Computed values

Formula & Space group & System & measured & Method & Remark & Result \\
\hline
hexagonal zinc silicon nitride (ZnSiN₂) & P-6m2 & at p = 6 GPa & - & PBE+rVV10L & - & density of states within about 0.2 eV of the Fermi energy 0.259 states/eV per atom; mean Fermi velocity ⟨vF⟩ 5.280 10⁵ m/s \\
Ag3SeS2 & P4/mmm & - & - & MACE-MPA-0 (machine-learned potential) & - & minimum optical phonon frequency ω_min at the Γ point (imaginary modes negative) -88.49 cm⁻¹ \\
orthorhombic Ba₃ZrTi₂O₉ & Pmm2 & at p = 16 GPa & - & RPBE & - & effective mass of electrons 0.79 m_0 \\
cubic CuCd & Pm-3m & - & - & r²SCAN & doubtful & mean Fermi velocity ⟨vF⟩ 13.88 10⁵ m/s \\
trigonal Pd₂CuSn & P3m1 & at the lattice parameters of Ag₂CuSn & - & GGA-PBEsol & - & density of states within about 0.2 eV of the Fermi energy 0.550 states/eV per atom; mean Fermi velocity ⟨vF⟩ 5.097 10⁵ m/s \\
AuTe2Cl & Cmcm & +0.5% uniaxial strain along [100] & unstrained AuTe2Cl (Cmcm): volume = 26.16 Å³/atom (diffraction) & GGA-PBE & - & mean atomic volume 28.4 A^3/atom \\
rhombohedral MgHgSe₂ & R3m & at p = 4.5 GPa & - & PBE0@PBE & - & calculated Eg^dir 1.887 eV \\
Zr5C2P3 & R-3m & - & - & GGA-PBEsol & - & density of states within about 0.2 eV of the Fermi energy 0.268 states/eV per atom \\
tetragonal LaYGa₂O₆ & P4/mmm & - & - & rSCAN & - & effective mass of electrons 0.58 m_0 \\
rhombohedral GaAlO₃ & R-3 & - & - & r²SCAN & doubtful: it includes the strain energy of another functional's geometry & formation energy from the elements -2.73 eV per atom \\
hexagonal Pt₃Zn₃Sn₂ & P-6m2 & - & - & GGA-PBEsol & - & a 6.059 angstrom; unit cell dimension c 4.157 angstrom; density 12.80 g/cm^3; nearest-neighbor distance averaged over all atoms 2.684 angstrom; minimum first-shell coordination distance d_min of Sn 2.749 angstrom; longest Sn–neighbour distance in the first coordination sphere 3.034 angstrom \\
trigonal Cd₄SSeTe₂ & P3m1 & uniaxial strain ε = -2% along [0001] & - & Stillinger-Weber (force field) & - & mean atomic volume 29.6 A^3/atom \\
MgZnSi2N4 & Pc & +2.4% uniaxial strain along [010] & - & GGA-PBEsol & - & mean atomic volume 10.6 A^3/atom \\
orthorhombic InAlPSb & Pmm2 & uniaxial strain ε = +1.5% along [100] & - & GGA-PBEsol & - & calculated E_gap 0.37 eV \\
orthorhombic titanium monosilicide (TiSi) & Cmmm & +1.5% axial strain along [001] at fixed cross-section & - & GGA-PBE & - & density of states within about 0.2 eV of the Fermi energy 0.595 states/eV per atom; energy difference ΔE with respect to the unstrained lattice 2.246 meV atom⁻¹; σ_uniaxial (tensile > 0) 3.474 GPa \\
Fe2P-type dinickel phosphide & - & at the lattice parameters of Mn₂P & - & GGA-PBEsol & - & density of states within about 0.2 eV of the Fermi energy 0.680 states/eV per atom \\
rhombohedral Mg₂PCl & R3m & - & - & PBE+D3(BJ) & doubtful: the gap is so narrow that the bands may be inverted & effective mass of electrons 0.19 m_0 \\
tetragonal Ti₄CN & I-4m2 & +2% axial strain along [100] at fixed cross-section & - & GFN1-xTB (tight binding) & - & energy difference ΔE with respect to the unstrained lattice 4.710 meV atom⁻¹; σ_uniaxial (tensile > 0) 5.507 GPa \\
AgNiCu2 & R-3m & - & - & EAM (force field) & - & mean atomic volume 13.4 A^3/atom \\
trigonal RhCo & P-3m1 & - & - & GGA-PBE & - & net spin moment 0.00 μB per atom \\
monoclinic Sr₂RuNbO₆ & C2/m & - & - & GGA-PBEsol & - & minimum first-shell coordination distance d_min of Sr 2.584 angstrom; longest Sr–neighbour distance in the first coordination sphere 3.033 angstrom \\
orthorhombic PdNi₂ & Immm & under biaxial strain of -2% in the (010) plane & - & GGA-PBEsol & - & calculated E_gap 0.00 eV \\
trigonal MgZn₃S₂Se₂ & P3m1 & at p = 4 GPa & - & GGA-PBEsol & - & calculated Eg^dir 1.897 eV \\
tetragonal Ag₃CuNi₂Sn₂ & P-4m2 & - & - & LDA & doubtful: it includes the strain energy of another functional's geometry & formation energy from the elements 0.11 eV per atom \\